Task: estimate the DFT (r2SCAN) result for the (100) surface of CeCu2Si2 [I4/mmm] (6.0 Å film).
Answer: theoretical electronic band gap 0.00 eV
Experimentally, bulk CeCu2Si2 (I4/mmm) has a band gap of 0 eV (a metal, no gap).

Task: estimate the DFT (r2SCAN) result for the (010) monoclinic Na2HgF4 surface [#12] (8.5 Å film).
Answer: specific surface energy 0.50 J/m²

Task: estimate the HISS result for a nanosheet of monoclinic Mo3S5Te [#8] (1 layer) (remark: doubtful).
Answer: ionization potential (IP) 5.81 eV

Task: estimate the hybrid DFT (HSE06) result for monoclinic PbGeI4 [#12].
Answer: effective mass of electrons 0.33 m0

Task: estimate the HISS result for a (10-10)-oriented film of MgPdGa (about 8 Å thick (on the ordered crystal's own axes), with Y for the outermost Ga).
Answer: workfunction 3.59 eV

Q: What does GAM give for alpha-CuAlBr4 [#112]?
A: The theoretical lowest direct bandgap is 2.470 eV.
When it is measured, the optical gap is 4.39 eV (powder, diffuse reflectance onset).

Task: estimate the r2SCAN+D3(BJ) result for orthorhombic BiGaO3 [#62].
Answer: volume per atom 11.6 Å³/atom

Task: estimate the optB88-vdW result for Hf3Pb [Pm-3m].
Answer: volume per atom 22.6 Å³/atom

Q: What does HISS+SOC give for the (110) cubic Rb3CoH6 surface [#225] (8.9 Å film)?
A: The theoretical lowest direct bandgap is 3.507 eV.

Task: estimate the DFT-PBEsol result for the (101) tetragonal ScNi2Cu4 surface [#139] (11.2 Å film).
Answer: workfunction 4.76 eV

Q: What does DFT (r2SCAN) give for tetragonal SrMg4Ge3 [#123]?
A: The DOS within ~0.4 eV of EF is 0.137 states/eV per atom.

Task: estimate the DFT-PBEsol result for orthorhombic Ga4NP3 [#25].
Answer: DOS within ~0.4 eV of EF 0.024 states/eV per atom

Q: What does DFT (r2SCAN) give for the (001) monoclinic La2NiAu2 surface [#12] (10.5 Å film)?
A: The DOS within ~0.2 eV of EF is 0.843 states/eV per atom.

Task: estimate the DFT (r2SCAN) result for Vac_Cu (q = 0) (next to 3 Bi, 2 Cu and 3 Sn) in trigonal Au2Cu4Sn5Bi [#156] (36-atom cell).
Answer: DOS within ~0.4 eV of EF 0.347 states/eV per atom

Task: estimate the DFT-PBEsol result for P_S (site 2 of 3) in hexagonal La3CuGeS7 [#173] (1 in 14) (remark: doubtful: the moment doesn't fit the electron count, so bands are partly filled on this k-mesh).
Answer: total spin moment ms of the cell 0.724 Bohr magnetons and largest atomic spin magnetic moment 0.178 Bohr magnetons

Task: estimate the DFT-PBEsol result for Ru_Ta in M-type GdTaO4 [#15] (1 in 4).
Answer: total spin moment ms of the cell 31 Bohr magnetons and largest atomic spin magnetic moment 6.886 Bohr magnetons